First-principles data

Formula & Space group & Functional & Atomic volume [Å³/atom] & lab value \\
\hline
As$_{3}$Ga$_{2}$In$_{2}$Sb & No. 156 & r²SCAN & 27.2 & - \\
C$_{3}$HfSi$_{2}$ & No. 156 & MACE-MPA-0 (machine-learned potential) & 12.4 & - \\
chalcopyrite CuGaSe2 & I-42d & HSE & 22.2 & volume = 21.76 Å³/atom (293 K, diffraction) \\
chromium diselenide & No. 205 & GGA-PBEsol & 17.8 & - \\
magnesium metagermanate & No. 155 & r²SCAN & 9.6 & MgGeO3 (C2/c): volume = 10.88 Å³/atom (293 K, diffraction) \\
Fe$_{3}$Mn & No. 221 & r²SCAN & 12.8 & - \\
yttrium pyrogermanate & No. 12 & r²SCAN & 14.1 & Y2Ge2O7 (P43212): volume = 13.01 Å³/atom (295 K, diffraction) \\
Si$_{2}$TaW$_{2}$Zr & No. 42 & r²SCAN & 15.8 & - \\
IrMgScSi & No. 216 & r²SCAN & 15.4 & - \\
CoFe$_{2}$Ga$_{2}$Rh$_{3}$ & No. 69 & HISS & 13.2 & - \\
BiClSr$_{2}$ & No. 166 & PET-OMat-S (machine-learned potential) & 36.6 & - \\
BrClCs$_{2}$F$_{2}$ & No. 107 & GGA-PBEsol & 29.1 & - \\